Calculated properties

Measurements on CaAl2O4 (P21/c) find a volume of 12.73 Å³/atom (diffraction). At the DFT (r2SCAN) level, calcium ferrite-type CaAl₂O₄ shows a volume per atom of 9.4 Å³/atom.
According to r²SCAN+U, GeMo₃₁O₄₇N [P1, #1] has a modulus of elasticity in shear of 61 GPa and a Young's modulus (Y) of 167 GPa.